crystal	space group	functional	remark	result	expt.
CoZr2Ge2	C2/m	r²SCAN	-	cell volume per atom 16.8 Å³ per atom	-
TiMgO3	P4mm	MACE-MPA-0 (machine-learned potential)	without LO-TO splitting	highest-frequency Γ mode without LO–TO splitting 847 cm^-1	TiMgO3 (R-3): highest zone-centre phonon = 714 cm⁻¹ (powder, 293 K, Raman spectroscopy)